DFT results

Ca₃Pd₄As₄ (Pmmm) by r2SCAN => volume 20.1 Å³ per atom
La2TiO5 (I4mm) by r2SCAN => volume 14.6 Å³ per atom; vs experimental value: La2TiO5 (Pnma): volume 15.46 Å³/atom (293 K, diffraction)
SrNbO3 (Fd-3m) by r2SCAN => density 5.12 g/cm³, energy above competing phases 221 meV/atom, cohesive energy 6.22 eV/atom, states at Fermi level 0.57 per eV per atom
FeGaS₃ (Cm), element: Fe by PBEsol+U+V (U and V by linear response) => largest moment of an atom by PBEsol+U+V 3.51 μB
VFeSb (F4̄3m) by PBE => shear modulus 60 GPa, Young's modulus 160 GPa
GdCuSn (P6₃mc) by r2SCAN => shear modulus 54 GPa, Young's modulus 133 GPa
Cr₃WO₅N (P1) by r²SCAN+U => density 7.02 g/cm³, energy above competing phases 104 meV/atom
ZrB₆ (Pm3̄m) by r2SCAN => magnetic moment 0.00 μB per atom
FeScO3 (Pnma) by r²SCAN+rVV10 => energy above competing phases 29 meV/atom
Ta4PtB4 (Immm) by PBE => density 14.94 g/cm³, energy above competing phases 55 meV/atom, cohesive energy 7.75 eV/atom, states at Fermi level 0.40 per eV per atom
Pd₅Cu₁₀Sn₃ (I4mm) by PBEsol => volume 14.1 Å³ per atom
InGePN₄ (I4̄) by r2SCAN => magnetic moment 0.00 μB per atom
Pa₂CoSb₄ (P4̄m2) by r²SCAN+rVV10 => calculated band gap 0.00 eV
CsHgOBr (Pnma) by r²SCAN+rVV10 => volume 28.1 Å³ per atom
YBO₃ (R3̄c) by HSE06 => calculated band gap 7.05 eV
K₂NiBr₂Cl₂ (I4/mmm) by r²SCAN linear response => magnon bandwidth by linear response 153 meV, Curie-Weiss temperature by linear response -509 K, magnon speed by linear response 78.3 km/s
ZnFeSiO₄ (Imma) by r²SCAN+U => density 5.14 g/cm³, energy above competing phases 48 meV/atom
AgHTeO₃ (P2₁) by r²SCANh => volume 14.5 Å³ per atom
MgBe2H6 (I-42d) by r2SCAN => density 0.86 g/cm³, energy above competing phases 47 meV/atom, cohesive energy 2.69 eV/atom
PbPdF₆ (R3̄) by PBE => largest atomic moment 1.25 μB, magnetisation 0.18 T
KCoFeS₂ (I4̄m2) by r2SCAN => volume 18.7 Å³ per atom
LiNb₂O₄ (P3̄m1) by r2SCAN => calculated band gap 0.00 eV
ZrCuSiAs-type LaZnAsO (P4/nmm) by r2SCAN => density 6.43 g/cm³, energy above competing phases -132 meV/atom, cohesive energy 4.86 eV/atom
CsRb₂Ag₃P₂ (R3̄m) by HSEsol => formation energy -0.36 eV per atom
SiI₃F₅ (Cm) by r²SCAN+D4 => magnetic moment 0.00 μB per atom
TlBr (F4̄3m) by r²SCAN+rVV10 => density 4.76 g/cm³, energy above competing phases 221 meV/atom, cohesive energy 2.65 eV/atom; vs experimental value: TlBr (Pm-3m): density 7.54 g/cm³, cohesive energy 2.4 eV per atom
KNa2CuO2 (I4mm) by HSE06 => calculated least direct gap 3.74 eV
RbLaTe₄ (P4/nbm), gap: HSE06, wavelength: 589, thickness: 500 by r²SCAN+rVV10 with independent particles and HSE06's gap, where absorption reaches 1 per μm (remark: by direct transitions alone, 0.91 eV above the indirect gap) => photon energy at which absorption reaches 1 per μm 1.91 eV
anti-Th3P4-type Gd₄Bi₃ by r²SCAN+rVV10 => formation energy -0.96 eV per atom
Na2S (P63/mmc) by HSE06 => calculated band gap 2.75 eV
Rb₄Na₁₅LiO₁₀ (C2) by r2SCAN => density 3.12 g/cm³, energy above competing phases 23 meV/atom, cohesive energy 2.94 eV/atom
Y₂CoCH₂ (Immm) by r2SCAN => magnetic moment 0.00 μB per atom